We ran DFT-HSE06 on Bi substituting for As in Mg2Si2P3As (C2) (1 in 8) and found that its substitution energy is 1.51 eV.
We ran DFT-r2SCAN on the (10-10) surface of ordered YPt$_2$In$_{0.5}$Ga$_{0.5}$ (P-3m1) (3.8 Å thin film) and found that its mean distance to the nearest neighbour is 2.643 Å, its distance between the film's outermost nuclei is 2.328 Å and its shortest distance between two atoms is 2.624 Å.
We ran DFT-PBEsol on the Sb$_{Cu}$ defect in infinite-layer SrCuO$_2$ (P4/mmm) (25% Sb doping) (remark: doubtful: the average over energy may be far from the value at the Fermi level itself, and can even change the other way) and found that its density of states within about 0.4 eV of the Fermi level is 0.170 states/eV per atom.
We ran DFT-PBEsol on intermetallic Nb$_3$Ag$_2$ (I4/mmm) and found that its formation energy is 0.08 eV per atom.
When the (10-10) surface of intermetallic LaScPd$_2$Ga$_2$ (P-3m1) (15.4 Å thin film) is calculated with DFT-PBEsol, the computed band gap is 0.00 eV.
When the hafnium nitride HfN (P6$_3$/mmc) is calculated with DFT-PBEsol, the volume is 11.3 Å³ per atom. When HfN (Fm-3m) is measured, the volume is 11.53 Å³/atom (diffraction).
When the Al$_{Ga}$ defect (site 4 of 4) in indium gallium phosphide In$_3$Ga$_4$P$_7$ (R3m) (1 out of 12) is calculated with DFT-r2SCAN, the lattice constant a is 3.990 Å, the lattice constant c is 68.78 Å, the mean distance from the doped site to its 4 nearest neighbours is 2.403 Å and the change in volume per atom is 0.050 %.
When the (110) surface of Ba3SrCa2 (P4/mmm) (9.9 Å film) is calculated with DFT-PBEsol, the density of states within about 0.2 eV of the Fermi level is 1.581 states/eV per atom.